{"compound": "monoclinic PdCo2Ni", "space_group": "P21/m", "method": "PBEsol", "formation energy [eV per atom]": 0.04}
{"compound": "orthorhombic FeNiB2", "space_group": "Pmn21", "method": "PET-OMat-S (machine-learned potential)", "remark": "doubtful: it relaxed to a cell whose proportions differ from the given one's by over 8%", "formation energy [eV per atom]": -0.30}
{"compound": "tetragonal Mg2HgZnO4", "space_group": "P4/mmm", "method": "PBEsol", "formation energy [eV per atom]": -1.63}
{"compound": "trigonal Pb3CGe2", "space_group": "P3m1", "method": "PBE", "formation energy [eV per atom]": 0.77}
{"compound": "tetragonal AgSc2S4", "space_group": "I4/mmm", "method": "PBE", "formation energy [eV per atom]": -0.76}
{"compound": "tetragonal Sn2ZnH6", "space_group": "I4/mmm", "method": "PBEsol", "formation energy [eV per atom]": 0.36}
{"compound": "orthorhombic TiSiC2", "space_group": "Pmm2", "method": "rSCAN", "remark": "doubtful: it includes the strain energy of another functional's geometry", "formation energy [eV per atom]": 0.27}
{"compound": "CoNi3GeSi3", "space_group": "Pm", "method": "PBEsol", "formation energy [eV per atom]": -0.52}
{"compound": "rhombohedral Cs2TiBr3I3", "space_group": "R3m", "method": "SevenNet-l3i5 (machine-learned potential)", "formation energy [eV per atom]": -1.45}
{"compound": "orthorhombic CoCuSi2", "space_group": "Pmn21", "method": "PBE", "formation energy [eV per atom]": -0.21}
{"compound": "tetragonal AgGaHf2O6", "space_group": "P4/mmm", "method": "PBEsol", "formation energy [eV per atom]": -2.05}
{"compound": "L21 MnFe2Al", "method": "SevenNet-l3i5 (machine-learned potential)", "remark": "not the ground state", "formation energy [eV per atom]": -0.24}
{"compound": "ZnCNi3", "space_group": "Pm-3m", "method": "LDA", "formation energy [eV per atom]": -0.09}
{"compound": "orthorhombic HfWO5", "space_group": "Pmc21", "method": "r²SCAN+rVV10", "remark": "doubtful: it includes the strain energy of another functional's geometry", "formation energy [eV per atom]": -2.69}
{"compound": "Li4Ti3V2O12", "space_group": "P-3", "method": "PBE+U", "formation energy [eV per atom]": -2.90}
{"compound": "hexagonal Zr6BSnSi", "space_group": "P-62c", "method": "PET-OMat-S (machine-learned potential)", "formation energy [eV per atom]": -0.52}
{"compound": "HgPbO3", "space_group": "R32", "method": "r²SCAN+D3(BJ)", "remark": "doubtful: it includes the strain energy of another functional's geometry", "formation energy [eV per atom]": -0.74}
{"compound": "monoclinic MnCoSb2As2", "space_group": "Pm", "method": "PBE", "formation energy [eV per atom]": -0.15}
{"compound": "AgReO4", "space_group": "I41/a", "method": "RPBE", "remark": "doubtful: it includes the strain energy of another functional's geometry", "formation energy [eV per atom]": -1.15, "experiment": "formation enthalpy -176 kcal/mol (298 K)"}
{"compound": "KTl2FeF6", "space_group": "Fm-3m", "method": "PBE+U", "formation energy [eV per atom]": -2.53}
{"compound": "trigonal Cr2HfCN2", "space_group": "P3m1", "method": "PBE", "formation energy [eV per atom]": -0.60}
{"compound": "rhombohedral ScBi2AlO6", "space_group": "R3", "method": "LDA", "remark": "doubtful: it includes the strain energy of another functional's geometry", "formation energy [eV per atom]": -2.31}
{"compound": "orthorhombic Sb2Se3", "space_group": "Pnnm", "method": "revPBE+D3(BJ)", "remark": "doubtful: it includes the strain energy of another functional's geometry", "formation energy [eV per atom]": -0.23, "experiment": "Sb2Se3 (Pnma): formation enthalpy -127.9 kJ/mol (powder, 298.15 K, direct-synthesis block calorimetry)"}
{"compound": "monoclinic Co4Ag", "space_group": "C2", "method": "PBEsol", "formation energy [eV per atom]": 0.26}